First-principles data

With PBEsol, we obtain for tetragonal Ag2AlBSe4 in I-4 a conduction-band effective mass of 0.13 m0.

Calculations on cubic Kr in Fm-3m (at p = 1.5 GPa) with TASK yield a conduction-band effective mass of 0.45 m0. Experiment gives Kr (solid, Fm-3m) at ambient pressure an electron mass of 0.5 m_e (from Wannier series of methyl iodide impurity, impurity absorption spectra).

With r2SCAN, we obtain for orthorhombic Sc2LiAgTe4 in Ima2 (remark: doubtful) a conduction-band effective mass of 0.63 m0.

Calculations on rhombohedral CsRb2Ag3As2 in R-3m (-3% biaxial strain parallel to (0001)) with TASK yield a conduction-band effective mass of 0.33 m0.

Calculations on rhombohedral InGaAl5P7 in R3m (+1% biaxial strain parallel to (0001)) with HSE06 yield a conduction-band effective mass of 0.33 m0.

Calculations on hexagonal SrTa4O11 in P6322 with PBEsol yield a conduction-band effective mass of 1.87 m0.

Calculations on monoclinic C4H10N4O2 in P21/c with HSE06+D3 (remark: doubtful) yield a conduction-band effective mass of 2.71 m0.

Calculations on monoclinic TiZrO4 in C2/m ([001] axis strained uniaxially by -1.5%) with v2-sregTM (remark: doubtful) yield a conduction-band effective mass of 3.65 m0.

With r2SCAN, we obtain for monoclinic Ca2CuWO6 in C2/m (remark: doubtful) a conduction-band effective mass of 0.83 m0.

Calculations on monoclinic LuScTl2Se4 in P2/m with WC (remark: doubtful) yield a conduction-band effective mass of 0.76 m0.

With r2SCAN, we obtain for Zn7S3Se4 in Imm2 (+1% biaxial strain in the (001) plane) a conduction-band effective mass of 0.15 m0.

With LDA, we obtain for CsCl-type CaO a conduction-band effective mass of 0.59 m0. Experimentally, CaO (phase not stated) has an electron mass of 0.5 m_e (700 K, Hall mobility).

With PBEsol, we obtain for delafossite CuGaO2 in R-3m (+2.25% shear strain between [1-100] and [0001]) a conduction-band effective mass of 0.47 m0.

With TASK, we obtain for monoclinic Ga4TeSe3 in Cm ([010] axis strained uniaxially by +2.4%) a conduction-band effective mass of 0.33 m0.

With r²SCAN+rVV10, we obtain for rhombohedral Sn2BiNbO6 in R3 ([11-20] axis strained uniaxially by +1.5%) (remark: doubtful) a conduction-band effective mass of 1.04 m0.

Calculations on zinc-blende CdSe in F-43m (+0.8% biaxial strain in the (110) plane) with AM05 yield a conduction-band effective mass of 0.05 m0. Experiment gives CdSe (F-43m) an electron mass of 0.119 m_e (film, doped, 10.5 nm, 4.2 K, cyclotron resonance).

Calculations on triclinic C9H5N in P-1 (+1.5% equibiaxial strain in (001), other strain components zero) with r²SCAN+D3(BJ) (remark: doubtful: a control may not isolate what it is meant to, or may not be quite as described) yield a conduction-band effective mass of 2.08 m0.

With HSE06, we obtain for hexagonal GeO2 ([0001] axis strained uniaxially by -3%) a conduction-band effective mass of 0.42 m0.

With r²SCAN+D3(BJ), we obtain for C16H8N2 in P-1 (at 2 GPa) a conduction-band effective mass of 1.67 m0.

With r2SCAN, we obtain for tetragonal LuTaN2O in P4mm (at p = 10 GPa) a conduction-band effective mass of 0.24 m0.

With rev-vdW-DF2, we obtain for Sr3Bi2Se6 in R-3m (+1.2% uniaxial strain along [1-100]) a conduction-band effective mass of 0.22 m0.

With rVV10, we obtain for triclinic C6H6In2F2O4 in P-1 (at p = 2 GPa) a conduction-band effective mass of 0.93 m0.

With TPSS, we obtain for tetragonal YTaN2O in P4mm (at p = 10 GPa) a conduction-band effective mass of 0.21 m0.

With PBEsol, we obtain for tetragonal Rb2GeClBr5 in I4mm (+1.6% biaxial strain parallel to (001)) a conduction-band effective mass of 0.34 m0.